wurtzite GaP (space group No. 186) by LDA → atomic volume 19.7 A^3/atom; vs lab value: GaP (F-43m): volume 20.24 Å³/atom (diffraction)
Cd2ZnS3 (space group I-4m2), +1.5% biaxial strain in the (001) plane by AM05 → atomic volume 23.6 A^3/atom
Cd3Se2Te (space group P3m1), +3% biaxial strain in the (0001) plane by LDA → atomic volume 30.4 A^3/atom
ordered Sr$_{2}$Hg$_{0.5}$Cd$_{0.5}$Ge (space group No. 166), (11$\bar{2}$0)-plane biaxial strain: -2% by PBEsol → atomic volume 27.9 A^3/atom
Pt$_{6}$GeSi$_{2}$ (space group No. 174), (0001)-plane biaxial strain: +3% by rev-vdW-DF2 → atomic volume 15.3 A^3/atom
GeBi$_{2}$Te$_{4}$ (space group No. 166), (0001)-plane biaxial strain: -1% by GFN1-xTB (tight binding) → atomic volume 28.0 A^3/atom; vs lab value: unstrained GeBi2Te4 (R-3m): volume 29.61 Å³/atom (diffraction)
wurtzite CuI by AM05 → atomic volume 26.4 A^3/atom; vs lab value: volume 28.51 Å³/atom (diffraction)
BaCr$_{2}$Si$_{2}$O$_{8}$ (space group No. 164) by PBE+U → atomic volume 16.3 A^3/atom
ordered Mg$_{0.5}$Zn$_{0.5}$O (space group No. 156), (0001)-plane biaxial strain: +1.6% by MACE-MPA-0 (machine-learned potential) → atomic volume 12.4 A^3/atom
BaNi$_{2}$As$_{2}$ (space group No. 12), (001)-plane biaxial strain: -2% by CHGNet 0.3.0 (machine-learned potential) → atomic volume 20.1 A^3/atom
Sr2SnNbO6 (space group P4/mmm) by PBE → atomic volume 13.9 A^3/atom
FeB-type YNi by PET-OMAD-S (machine-learned potential) → atomic volume 19.4 A^3/atom; vs lab value: volume 20.34 Å³/atom (diffraction)
rock-salt MgS, (111)-plane biaxial strain: +0.75% by PBEsol → atomic volume 17.5 A^3/atom; vs lab value: unstrained MgS (Fm-3m): volume 17.61 Å³/atom (diffraction)
wurtzite CdTe (space group P63mc) by LDA → atomic volume 33.2 A^3/atom; vs lab value: CdTe (F-43m): volume 34.01 Å³/atom (diffraction)
ordered Zr$_{0.5}$Ti$_{0.5}$Ge (space group No. 166), +0.8% [0001] uniaxial strain by rev-vdW-DF2 → atomic volume 19.1 A^3/atom
FeCo$_{2}$Mn (space group No. 99) by PBE (remark: doubtful) → atomic volume 11.0 A^3/atom
ordered HgSe$_{0.5}$Te$_{0.5}$ (space group No. 156) by PET-MAD-S 1.6 (machine-learned potential) → atomic volume 32.7 A^3/atom
Li$_{9}$P$_{2}$N (space group No. 166), (10$\bar{1}$0)-plane biaxial strain: -3% by PBEsol → atomic volume 15.4 A^3/atom
Hf2TiO6 (space group I4/mmm) by PBEsol → atomic volume 10.2 A^3/atom
marcasite-type RuSb$_{2}$, (100)-plane biaxial strain: -1.5% by PBE → atomic volume 21.9 A^3/atom; vs lab value: unstrained RuSb2 (Pnnm): volume 21.05 Å³/atom (diffraction)
Ba3NBi (space group Pm-3m) by PBE+D3(BJ) → atomic volume 34.6 A^3/atom
PdNiGe$_{2}$ (space group No. 11) by LDA → atomic volume 14.2 A^3/atom
Ge3Si3N8 (space group R-3m) by rSCAN → atomic volume 9.1 A^3/atom
SnCuPF (space group No. 123) by PBEsol → atomic volume 16.9 A^3/atom